Computed values

When triclinic Cd3GeO4 in #1 is calculated with HSE06, the calculated minimum vertical band gap is 2.261 eV and the median optical transition energy is 6.033 eV.

When unstrained In6S7 (P21/m) is measured, the band gap is 0.75 eV (intrinsic dark conductivity). We ran PBEsol on In6S7 in P21/m (+0.8% uniaxial strain along [010]) (remark: doubtful: the gap is so narrow that the bands may be crossed or inverted) and found that its calculated minimum vertical band gap is 0.030 eV.

We ran LDA on orthorhombic SiS2 in Ibam and found that its calculated minimum vertical band gap is 3.135 eV.

When trigonal GaSiO3 in #162 (+2.25% shear strain between [1-100] and [0001]) is calculated with HSE12, the calculated minimum vertical band gap is 5.857 eV.

When Sn4PbCdSe6 in C2/m is calculated with LDA (remark: doubtful: the gap is so narrow that the bands may be crossed or inverted), the calculated minimum vertical band gap is 0.197 eV.

We ran PBE0 on monoclinic C6N6S3 in #4 (at 2 GPa) and found that its calculated minimum vertical band gap is 2.899 eV.

When rhombohedral BeHg3S4 in #160 is calculated with MN15, the calculated minimum vertical band gap is 2.453 eV.

When cubic KYHfTiO6 in #216 (at 2 GPa) is calculated with HSE06, the calculated minimum vertical band gap is 3.831 eV and the m_h* (harmonic average over directions) is 1.133 m_e.

We ran r2SCAN+rVV10 on monoclinic C3H3BrN2O3 in #11 and found that its calculated minimum vertical band gap is 3.419 eV.

When orthorhombic Cu2BiSbS2Cl4 in #38 is calculated with rSCAN, the calculated minimum vertical band gap is 0.669 eV.

We ran HSE06 on trigonal NaCuCdS2 in #156 (at 4.5 GPa) and found that its calculated minimum vertical band gap is 1.466 eV.

When tetragonal SrAl2S4 (strontium thioaluminate) in #97 (on the lattice of BaAl2S4) is calculated with vdW-DF2, the calculated minimum vertical band gap is 3.313 eV.

When unstrained Bi0.5Na0.5TiO3 (rhombohedral perovskite, R3c) is measured, the band gap is 3.3 eV. We ran r²SCAN on NaBiTi2O6 in R3 (-1.2% biaxial strain in the (0001) plane) and found that its calculated minimum vertical band gap is 3.130 eV.

In the lab, SrS (phase not stated) at ambient pressure shows a smallest direct gap of 4.83 eV (2 K, at X). When B2 strontium sulfide (at 1.5 GPa) is calculated with SOGGA11-X, the calculated minimum vertical band gap is 4.587 eV.

When rhombohedral CrF6 (chromium hexafluoride) in #148 (at 4 GPa) is calculated with r2SCAN50, the calculated minimum vertical band gap is 5.984 eV.

When orthorhombic Mg2SnO4 (magnesium orthostannate) in #36 is calculated with evGW0@PBEsol, the calculated minimum vertical band gap is 4.996 eV.

When hexagonal ordered Na0.75Li0.25BC in #187 is calculated with HSE06, the calculated minimum vertical band gap is 1.738 eV.

When rhombohedral AgCN (silver cyanide) in #160 (-1% biaxial strain in the (11-20) plane) is calculated with HSE06+D3, the calculated minimum vertical band gap is 5.130 eV, the m_h* (harmonic average over directions) is 1.505 m_e, the energy relative to the unstrained structure is 2.608 meV/atom and the avg. in-plane stress (+ = tension) is -2.004 GPa.

When orthorhombic C2Cl2FNS in #19 (+3.6% biaxial strain in the (001) plane, other dimensions held) is calculated with HSEsol, the calculated minimum vertical band gap is 5.187 eV.

We ran HSE06 on tetragonal VPO5 (vanadyl phosphate) in #129 (started as P4/nmm) (remark: doubtful: it relaxed to a cell whose proportions differ from the given one's by over 8%) and found that its calculated minimum vertical band gap is 3.458 eV, its G_VRH is 28.32 GPa, its Young's modulus (Voigt–Reuss–Hill average) is 70.68 GPa, its elastic modulus C11 is 264.2 GPa, its elastic modulus C12 is 94.02 GPa and its elastic modulus C13 is 6.89 GPa.

We ran HSE06 on monoclinic C16Co3CrNO14 in #11 (at 2 GPa) and found that its calculated minimum vertical band gap is 2.908 eV.

Experimentally, CuSbS2 (Pnma) at ambient pressure has a smallest direct gap of 1.6 eV (300 K, optical absorption). We ran HSE06 on chalcostibite copper antimony disulfide (at 3 GPa) and found that its calculated minimum vertical band gap is 1.854 eV.

In experiments on NaNbO3 (Pbcm), the smallest direct gap is 4.45 eV (295 K, spectroscopic ellipsometry). We ran r2SCANh on tetragonal NaNbO3 (sodium niobate) in #99 and found that its calculated minimum vertical band gap is 3.907 eV.

When monoclinic YO2 in #12 is calculated with r²SCAN, the calculated minimum vertical band gap is 4.475 eV.

We ran HSE06 on In2Ti2O7 in C2/m (+2% biaxial strain in the (001) plane) and found that its calculated minimum vertical band gap is 4.691 eV, its energy relative to the unstrained structure is 6.431 meV/atom and its avg. in-plane stress (+ = tension) is 4.140 GPa.

As measured, unstrained TiO2 (rutile, P42/mnm) has a smallest direct gap of 3.2 eV. We ran PBEsol on TiO2 in P42/mnm (on the lattice of NbO2) and found that its calculated minimum vertical band gap is 2.091 eV.

When rhombohedral Be2Zn3S5 in #160 (-1.2% uniaxial strain along [0001]) is calculated with mBJ, the calculated minimum vertical band gap is 4.209 eV.

When monoclinic AuZnI3 in #12 (on the lattice of InZnI3) is calculated with LDA (remark: doubtful: a control may not isolate what it is meant to, or may not be quite as described), the calculated minimum vertical band gap is 2.231 eV.

We ran r²SCAN on trigonal ordered Cd0.375Hg0.25Zn0.375S in #156 (-0.5% uniaxial strain along [0001]) and found that its calculated minimum vertical band gap is 1.004 eV.

When trigonal SrSiVBiO8 in #143 is calculated with HSE06, the calculated minimum vertical band gap is 2.857 eV.

When orthorhombic AuSbS2 in #62 (at 3 GPa) is calculated with M08-HX, the calculated minimum vertical band gap is 3.934 eV and the median optical transition energy is 6.673 eV.

We ran DD-r2SCANH on monoclinic C20H28Br2O4 in #14 and found that its calculated minimum vertical band gap is 6.722 eV.